Calculations on Pt3Ni4Cu (I4/mmm) (at p = 5 GPa) with rVV10 yield a volume per atom of 13.0 Å3/atom.
Calculations on Sc2Se (P63mc) with r²SCAN yield a volume per atom of 22.8 Å3/atom.
With AM05, we obtain for δ-Ni2Al3 a volume per atom of 13.5 Å3/atom.
With GGA-PBEsol, we obtain for Mg4Zr4NiPd7 (Cm) a volume per atom of 17.2 Å3/atom.
With WC, we obtain for BaSrFe2O6 (P4/mmm) (FM configuration) a volume per atom of 11.5 Å3/atom.
With MEAM (force field), we obtain for Co2Pt (Cmcm) (-3.6% strain applied along the [100] axis) a volume per atom of 12.7 Å3/atom.
With MEAM (force field), we obtain for PdNi2 (P-3m1) (+1.5% biaxial strain in the (0001) plane) a volume per atom of 12.7 Å3/atom.
Measurements on YSF (P63/mmc) find a volume of 19.75 Å³/atom (diffraction). With GGA-PBEsol, we obtain for α-YSF (P4/nmm) a volume per atom of 15.7 Å3/atom.
Calculations on PtW2Te3Se3 (R3) with rev-vdW-DF2 yield a volume per atom of 23.9 Å3/atom.
Calculations on Bi2Si3O9 (P6_3/m) (-2.4% strain applied along the [1-100] axis) with r²SCAN yield a volume per atom of 13.6 Å3/atom.
Calculations on Ag2SrCaMg2Si2N6 (C2) with GGA-PBEsol yield a volume per atom of 12.7 Å3/atom.
With rVV10, we obtain for TaHf2Se6 (C2/m) a volume per atom of 25.2 Å3/atom.
Calculations on AgCu2SnSe4 (I-42m) with r²SCAN yield a volume per atom of 23.9 Å3/atom.
Calculations on K2HfPoO6 (Fm-3m) with PET-MAD-S 1.6 (machine-learned potential) yield a volume per atom of 13.9 Å3/atom.
Calculations on RhCo3Al4 (P4/mmm) (+2.25% strain applied along the [001] axis) with SOGGA yield a volume per atom of 11.8 Å3/atom.
With MS1, we obtain for Hf2OsPdP2 (P-4m2) a volume per atom of 17.7 Å3/atom.
With SevenNet-0 (machine-learned potential), we obtain for CaCuOTe (P4/nmm) a volume per atom of 23.5 Å3/atom.
With HSE, we obtain for PtNi2Si4 (R-3m) a volume per atom of 13.5 Å3/atom.
Calculations on PbCd2SnSe4 (C2) with r²SCAN yield a volume per atom of 25.7 Å3/atom.
With GGA-PBEsol, we obtain for Hf2V2C3N (R-3m) a volume per atom of 10.3 Å3/atom.
With MACE-MPA-0 (machine-learned potential), we obtain for BaSrGeS4 (P2_1/m) (-0.8% strain applied along the [100] axis) a volume per atom of 27.4 Å3/atom.
With GGA-PBEsol, we obtain for Hf3NbO8 (Cmmm) a volume per atom of 10.6 Å3/atom.
With HISS, we obtain for Mn2V3AlS8 (R-3m) a volume per atom of 19.0 Å3/atom.
With PET-OMat-S (machine-learned potential), we obtain for Ti3NbAl8 (Cm) a volume per atom of 16.0 Å3/atom.
Calculations on Sc2VPO8 (Amm2) with r²SCAN yield a volume per atom of 12.4 Å3/atom.
With SG4, we obtain for Pt6AlIn (I4/mmm) a volume per atom of 15.2 Å3/atom.
With HSEsol, we obtain for Mo2W3Ni (Amm2) (at p = 8 GPa) a volume per atom of 14.4 Å3/atom.
As measured, AsS (P21/c) at ambient pressure has a volume of 25.06 Å³/atom (293 K, diffraction). Calculations on AsS (Cmc2_1) (at p = 4.5 GPa) with rev-vdW-DF2 (remark: doubtful: it relaxed to a cell whose proportions differ from the given one's by over 8%) yield a volume per atom of 19.0 Å3/atom.
Measurements on Ru2Si3 (P-4c2) find a volume of 13.47 Å³/atom (diffraction). Calculations on tetragonal Ru2Si3 (P-4c2) with r²SCAN yield a volume per atom of 13.8 Å3/atom.
Calculations on MoS3 (P-42_1m) with GGA-PBEsol yield a volume per atom of 24.7 Å3/atom.
With PET-OMat-S (machine-learned potential), we obtain for Ca2MnS3 (C2/m) (at 4 GPa) a volume per atom of 20.1 Å3/atom.
With GGA-PBEsol, we obtain for LuBiO4 (P2/c) a volume per atom of 12.6 Å3/atom.